Simulation summary

At the PBEsol level, half-Heusler ScPtSb shows a volume per atom of 21.0 Å³ per atom.
According to PBE, CdAs2 in I4_122 (at p = 0.5 GPa) has a volume per atom of 26.2 Å³ per atom.
At the PET-OMat-S (machine-learned potential) level, Ca2PCl in R-3m shows a volume per atom of 25.9 Å³ per atom.
According to SevenNet-0 (machine-learned potential), zinc blende ZnS (-1.2% biaxial strain parallel to (001)) has a volume per atom of 20.0 Å³ per atom. As measured, unstrained ZnS (F-43m) has a volume of 19.78 Å³/atom (diffraction).
At the MS2 level, CdZnSSe in R3m shows a volume per atom of 23.9 Å³ per atom.
At the PBEsol level, δ-HAlO2 in Pmn2_1 (-1.5% biaxial strain parallel to (001)) shows a volume per atom of 6.8 Å³ per atom. Experimentally, unstrained HAlO2 (Pmn21) has a volume of 7.05 Å³/atom (diffraction).
At the PET-OMat-S (machine-learned potential) level, fluorite CdF2 in Fm-3m (-0.8% biaxial strain parallel to (001)) shows a volume per atom of 13.7 Å³ per atom. In the lab, unstrained CdF2 (Fm-3m) shows a volume of 13.03 Å³/atom (diffraction).
According to LDA, NbP in I41md (at 6 GPa) has a volume per atom of 14.9 Å³ per atom.
According to Stillinger-Weber (force field), zinc blende ZnSe in F-43m (-2% biaxial strain parallel to (111)) has a volume per atom of 22.2 Å³ per atom. As measured, unstrained ZnSe (F-43m) has a volume of 22.55 Å³/atom (diffraction).
At the LDA level, HfGeS in P4/nmm shows a volume per atom of 16.5 Å³ per atom. Experimentally, HfGeS (P4/nmm) has a volume of 17.25 Å³/atom (diffraction).
At the PBEsol level, CaZn2As2 in P-3m1 (at p = 4 GPa) shows a volume per atom of 19.3 Å³ per atom. Measurements on CaZn2As2 (P-3m1) at ambient pressure find a volume of 21.03 Å³/atom (diffraction).
At the PET-OMAD-S (machine-learned potential) level, ZnSiN2 in R3m (+4.5% biaxial strain parallel to (11-20)) shows a volume per atom of 11.2 Å³ per atom.